europium indium iridium germanide (EuIn₂Ir₄Ge₄) (I-42m)
functional: PBEsol
net magnetization: 0.6 μB/atom

sodium cobalt oxide (Na₃CoO₂) (P4₂/mnm)
functional: PBEsol
net magnetization: 0.3 μB/atom

chromic oxide, (010) film, ca. 8 Å thick, outermost chromium exchanged for aluminum
functional: HSE06
net magnetization: 0.6 μB/atom

Fe10Si (C2/m), (100) surface, 14.9 Å film
functional: HSE06
net magnetization: 2.6 μB/atom

intermetallic Ti₄TaFe₅ (1 1 0) surface (P4/mmm), slab thickness = 8.3 Å
functional: r2SCAN
remark: doubtful
net magnetization: 0.3 μB/atom

intermetallic RhCo₃Ni₂Al₆ (0 0 1) surface (C2/m), slab thickness = 18.3 Å
functional: HSE06
net magnetization: 0.3 μB/atom

plutonium palladium silicide (PuPd₂Si₂) (I4/mmm), (1 0 0) face, slab thickness = 8.1 Å
functional: PBEsol
remark: not the ground state
net magnetization: 1.1 μB/atom

manganese zinc carbide (Mn₂ZnC) (P6₃/mmc), (10-10) face, slab thickness = 4.9 Å
functional: PBEsol
net magnetization: 1.1 μB/atom

intermetallic PuPt (0 0 1) surface (Cmcm), slab thickness = 4.2 Å
functional: PBEsol+SOC
net magnetization: 2.5 μB/atom

intermetallic Mg₃Gd (1 1 0) surface (Fm-3m), slab thickness = 5.1 Å
functional: optB86b-vdW+U+SOC
remark: not the ground state
net magnetization: 1.9 μB/atom

intermetallic Fe₂Pt₂Ni₃ (C2/m)
functional: BEEF-vdW
net magnetization: 1.2 μB/atom

SrCrMn2F8 (Cmmm)
functional: PBEsol
remark: not the ground state
net magnetization: 1.2 μB/atom

intermetallic CoNiCu₂ (11-20) surface (R-3m), slab thickness = 7.4 Å
functional: TM
net magnetization: 0.5 μB/atom

intermetallic Mn₂Hg₅ (1 0 0) surface (P4/mbm), slab thickness = 9.7 Å
functional: HSE06
net magnetization: 1.2 μB/atom

Fe2CoNi (Pmmm)
functional: PBEsol
net magnetization: 1.8 μB/atom

strontium nickel zinc fluoride (SrNi₂ZnF₈) (Cmmm)
functional: r2SCAN
net magnetization: 0.3 μB/atom

intermetallic MnCo₃Ga₂ (Cmmm)
functional: PBEsol
net magnetization: 0.7 μB/atom

intermetallic Co₅Pd (1 1 0) surface (P4/mmm), slab thickness = 7.2 Å
functional: r2SCAN
net magnetization: 1.6 μB/atom

barium lutetium nickel oxide (BaLu₂NiO₅) (Immm)
functional: HSE06
net magnetization: 0.2 μB/atom

LaRuSbO6 (P312)
functional: N12
net magnetization: 0.2 μB/atom

intermetallic BaY₃Ru, (001) film, thickness t ≈ 13 Å (ordered-cell indices), Ca substitution at the outermost Ba sites
functional: PBEsol
net magnetization: 0.1 μB/atom

cobalt iron silicide (Co₂FeSi) (Pm-3m)
functional: r2SCAN
net magnetization: 1.4 μB/atom
experiment: Co2FeSi (L2_1 Heusler, Fm-3m): saturation moment per atom 1.492 μB (5 K, SQUID magnetometry)

intermetallic Fe₂ZnAl (1 0 0) surface (I-4m2), slab thickness = 7.2 Å
functional: r²SCAN+rVV10
net magnetization: 1.3 μB/atom

RhCo3Pt2 (P-3m1), (10-10) surface, 4.6 Å film
functional: SOGGA
net magnetization: 1.3 μB/atom

intermetallic TaCoAl₂ (1 1 0) surface (P4/mmm), slab thickness = 10.0 Å
functional: LDA
remark: doubtful
net magnetization: 0.1 μB/atom

cerium aluminum germanide (CeAl₂Ge₂) (P-3m1), (11-20) face, slab thickness = 8.5 Å
functional: r2SCAN
remark: doubtful
net magnetization: 0.3 μB/atom

iron cobalt germanide (Fe₂Co₂Ge) (R-3m), (0001) face, slab thickness = 12.4 Å
functional: PBEsol
net magnetization: 1.5 μB/atom

MgNi3 (P63/mmc), (0001) surface, 8.2 Å film
functional: LDA
net magnetization: 0.3 μB/atom

2H-VS2 (P63/mmc), sheet, 2 layers
functional: LDA
net magnetization: 0.0 μB/atom

barium vanadium fluoride (BaV₂F₆) (P-31m), (11-20) face, slab thickness = 5.5 Å
functional: HSE06
remark: not the ground state
net magnetization: 0.7 μB/atom

GdAg2 (I4/mmm), (110) surface, 13.0 Å film
functional: HSE06
net magnetization: 2.5 μB/atom

intermetallic Nb₂Fe (I4/mmm)
functional: HSE06
net magnetization: 0.3 μB/atom